DFT results

* orthorhombic Ta<sub>2</sub>NbC<sub>3</sub> (010) surface (space group Immm), slab thickness = 9.0 Å: DFT-LDA computed bandgap 0.0 eV
* Ti<sub>2</sub>WSSe<sub>5</sub>, 2D sheet: GGA-PBE computed bandgap 0.0 eV
* C (space group Fd-3m), (110) surface, 8.8 Å film, hydrogen-capped: HSE06@PBE computed bandgap 2.8 eV [measured: bulk C (diamond, Fd-3m): band gap = 5.47 eV (300 K)]
* tetragonal Ba<sub>3</sub>ZnP<sub>2</sub>S (110) surface (space group P4/mmm), slab thickness = 16.5 Å: GGA-PBE computed bandgap 0.4 eV
* tetragonal BaCdPF (100) surface (space group P4/nmm), slab thickness = 13.1 Å: PW91 computed bandgap 1.1 eV
* GaAlAsSb (space group P3m1), (11-20) surface, 6.2 Å film: HSE06@PBE computed bandgap 0.9 eV
* hexagonal BN (space group P-6m2): non-SCC DFTB+LJ (tight binding) computed bandgap 3.9 eV [measured: optical gap = 6.04 eV (deep-UV cryogenic micro-photoluminescence of the exciton)]
* Sn2SSe, sheet: HSE (remark: doubtful: the step to a band edge, which was taken from another method's bands, may not hold here) computed bandgap 1.5 eV
* monoclinic CaPbF<sub>4</sub> (space group P2<sub>1</sub>/m): HSE06@PBE computed bandgap 6.2 eV
* CdP4 (space group P21/c): HSE (remark: doubtful: the step to a band edge, which was taken from another method's bands, may not hold here) computed bandgap 0.9 eV [measured: band gap = 1.15 eV (monoclinic, polycrystal, thermal gap from electrical measurements, resistivity and Hall constant)]
* Janus SnSSe (space group P3m1): RPBE+D3 computed bandgap 0.8 eV [measured: SnSSe (alloy, P-3m1): band gap = 1.59 eV (nanostructure, diffuse reflectance)]
* wurtzite CdTe (space group P63mc), (11-20) surface, 7.0 Å film: HSE06@PBE computed bandgap 2.4 eV [measured: CdTe (wurtzite, P63mc): band gap = 1.53 eV (nanostructure, micro-photoluminescence)]
* orthorhombic TiO<sub>2</sub> (010) surface (space group Pnma), slab thickness = 3.7 Å: GGA-PBE computed bandgap 3.4 eV [measured: bulk TiO2 (tetragonal): band gap = 3.05 eV]
* tetragonal Al<sub>3</sub>PAs<sub>2</sub> (100) surface (space group I-4m2), slab thickness = 4.0 Å: r²SCAN computed bandgap 2.4 eV
* CsRbFCl (space group P4mm): GGA-PBE computed bandgap 4.8 eV
* Ga-I (001) surface, slab thickness = 9.0 Å: rSCAN computed bandgap 0.0 eV [measured: bulk Ga (Cmce): band gap = 0 eV (a metal, no gap)]
* tetragonal BeZnO<sub>2</sub> (space group I-42d): HSE06@PBE computed bandgap 4.5 eV
* rhombohedral InGaO<sub>3</sub> (space group R3c): PBEsol+D3(BJ) computed bandgap 1.6 eV [measured: InGaO3 (β-Ga2O3 type, C2/m): band gap = 3.3 eV (approximate)]
* rhombohedral InTe (space group R3m), 2D sheet, number of layers: 2: r2SCAN+rVV10 computed bandgap 1.3 eV [measured: InTe (P63/mmc): band gap = 2.1 eV (film, 1 layer, scanning tunnelling spectroscopy)]
* CuMnSe2 (space group R-3m): GGA-PBE computed bandgap 0.0 eV
* orthorhombic Y<sub>3</sub>TaO<sub>7</sub> (space group Cmcm): GGA-PBEsol computed bandgap 3.5 eV
* Zr3MoC4 (space group C2/m), (010) surface, 6.5 Å film: GGA-PBEsol computed bandgap 0.0 eV
* BaZn<sub>2</sub>As<sub>2</sub>, film, in (101) orientation,, with a thickness of about 12 Å, orientation given in the ordered crystal's own axes: GGA-PBEsol computed bandgap 0.3 eV
* Nb3Mo4 (space group C2/m), (100) surface, 10.1 Å film: r²SCAN computed bandgap 0.0 eV